Simulation summary

crystal, space group, system, measured, theory, result
TiVC2, "R-3m, #166", -, -, DFT-PBEsol, atomic volume 9.3 A^3/atom
Sn4GeSi7, "Pm, #6", -3% biaxial strain in the (001) plane, -, GFN1-xTB (tight binding), E(ε) − E(0) 21.05 meV per atom; average of the two in-plane principal stresses (tension taken as positive) -4.451 GPa
ordered Ga0.5Al0.5P, "Cm, #8", -1.2% uniaxial strain along [010], -, DFT-PBEsol, atomic volume 20.2 A^3/atom
Ge4Se3Te, P4mm, -, -, DFT (LDA), directionally averaged hole effective mass (harmonic mean) 0.102 m_e
Ca2LuCoO5, "Ima2, #46", -, -, DFT (r2SCAN), maximum atom-resolved spin moment 2.810 Bohr magnetons
YNbO4, Cmmm, -, "YNbO4 (C2/c): band gap 4.1 eV (powder, absorption edge and luminescence excitation)", DFT (r2SCAN), calculated VBM–CBM gap 2.72 eV
cubic Laves phase ZrMo2, -, -, -, DFT (r2SCAN), density of states within about 0.2 eV of the Fermi energy 0.513 states/eV per atom
Ti2NbMoS8, "C2/m, #12", -, -, DFT-PBE, calculated VBM–CBM gap 0.00 eV
CaPbPt6O8, Pm-3, -, -, MACE-MPA-0 (machine-learned potential), polycrystalline shear modulus in the Voigt-Reuss-Hill approximation 60.38 GPa; polycrystalline Young's modulus (Hill) 163.4 GPa; C11 254.1 GPa; C12 150.8 GPa; C44 67.03 GPa
rock-salt ZrC, "Fm-3m, #225", "+2.4% biaxial strain in the (110) plane, other dimensions held", -, PET-MAD-S 1.6 (machine-learned potential), E(ε) − E(0) 23.84 meV per atom; average of the two in-plane principal stresses (tension taken as positive) 11.63 GPa
Ba4MgZr5O15, "Cmmm, #65", -, -, r²SCAN+rVV10, effective mass of electrons 0.88 m_e
NaMgCo6Si4, "Imm2, #44", -, -, DFT-PBE, formation energy from the elements -0.30 eV per atom